{"compound": "Pd5GaP", "space_group": "P4/mmm", "method": "r2SCAN", "mass density [g cm⁻³]": 10.17, "ΔE vs. competing phases [meV/atom]": -18, "atomisation energy per atom [eV atom⁻¹]": 4.40, "density of states at the Fermi energy [per eV per atom]": 0.12}
{"compound": "β-FeB", "method": "r2SCAN", "Fermi velocity (RMS average) [10⁵ m/s]": 2.72, "intraband plasma frequency for a-axis polarisation [eV]": 2.26, "plasma frequency for light polarized along b [eV]": 3.38, "plasma energy along the c direction [eV]": 3.69}
{"compound": "VTe4", "space_group": "P4/mcc", "method": "r²SCAN+rVV10", "r2SCAN full-QHA average linear CTE at room temperature [×10⁻⁶ K⁻¹]": 13.8, "fraction of the positive contribution to thermal expansion canceled by modes with negative Grüneisen parameters at room temperature (r2SCAN) [%]": 1}
{"compound": "monoclinic KSbP₂S₆", "space_group": "No. 4", "method": "Boltzmann equation in the hybrid HSE06", "relative weight of the Wigner coherence term in κ_lat at room temperature (BTE with the HSE06 hybrid functional) [%]": 33.97, "lattice thermal conductivity anisotropy ratio κ_max/κ_min at room temperature (BTE, HSE06)": 1.53, "HSE06 Boltzmann-transport lattice thermal conductivity κl along the poorest-conducting direction at room temperature [W/(m·K)]": 0.30, "phonon ⟨Γ/ω⟩ at room temperature (HSE06, BTE) [%]": 5.50, "average lattice thermal conductivity at room temperature (HSE06) [W/(m·K)]": 0.391}
{"compound": "(100) cubic Ca₆MoO₈ surface", "space_group": "No. 225", "method": "r2SCAN", "surface energy σ [J/m^2]": 0.80}
{"compound": "CsErS2", "space_group": "R-3m", "method": "a model fitted to full electron-phonon transport (PBEsol, on bands fitted to HSE06's)", "maximum p-type power factor (direction-averaged, from a model fitted to full matrix elements) [μW/(cm K²)]": 4.1}
{"compound": "VO2", "space_group": "C2", "measured": "VO2 (P21/c): volume = 9.79 Å³/atom (diffraction)", "method": "HSE06", "mean atomic volume [Å^3/atom]": 11.4}
{"compound": "tetragonal Ni₁₅RhGe₄", "space_group": "No. 123", "method": "r2SCAN", "remark": "the magnetic order is undecided", "largest atomic magnetic moment [μB]": 0.97, "saturation magnetic polarisation Js [T]": 0.27, "magnitude of the spin polarisation of the Fermi-level density of states [%]": 59, "energy by which FM order is favored over the best competing order [meV per magnetic atom]": 1}
{"compound": "monoclinic CuNiV₄O₁₂", "space_group": "No. 5", "method": "Boltzmann equation in the hybrid HSE06", "relative weight of the Wigner coherence term in κ_lat at room temperature (BTE with the HSE06 hybrid functional) [%]": 23.23, "mean relative phonon linewidth at room temperature (HSE06) [%]": 4.3}
{"compound": "(0001) hexagonal Hf₄GaN₂ surface", "space_group": "No. 194", "method": "r2SCAN", "surface energy σ [J/m^2]": 2.40}
{"compound": "dolomite-type BaTi(BO₃)₂", "space_group": "No. 148", "method": "Boltzmann equation in r²SCAN", "off-diagonal share of the lattice thermal conductivity at room temperature from r2SCAN Boltzmann transport [%]": 17.76, "ratio of largest to smallest principal lattice thermal conductivity at room temperature from the phonon Boltzmann equation at the r²SCAN level": 3.75, "worst-direction phonon thermal conductivity kph at room temperature (Boltzmann transport, r2SCAN) [W/(m·K)]": 0.97, "⟨Γ/ω⟩ (phonon BTE, r2SCAN, 300 K) [%]": 4.81, "isotropic average of the lattice thermal conductivity at room temperature at the r2SCAN level [W/(m·K)]": 2.74}
{"compound": "SbTe", "space_group": "Fm-3m", "method": "r²SCAN+rVV10, with independent particles", "extinction coefficient k of the film at 193 nm": 1.25, "film refractive index at 193 nm": 2.10}
{"compound": "InGa2AlO6", "space_group": "Pna21", "method": "r2SCAN", "modulus of rigidity [GPa]": 73.4, "elastic modulus (E) [GPa]": 194}
{"compound": "orthorhombic Y₂Ge", "space_group": "No. 62", "method": "r²SCAN+rVV10", "mass density [g cm⁻³]": 5.40, "ΔE vs. competing phases [meV/atom]": 61, "atomisation energy per atom [eV atom⁻¹]": 5.03, "density of states at the Fermi energy [per eV per atom]": 0.36}
{"compound": "triclinic Al₁₇O₂₁N₃", "space_group": "No. 1", "method": "r²SCANh", "net magnetic moment μ [μ_B/atom]": 0.00}
{"compound": "hexagonal Ta₃GeC₂", "space_group": "No. 194", "method": "r2SCAN", "mean atomic volume [Å^3/atom]": 13.1}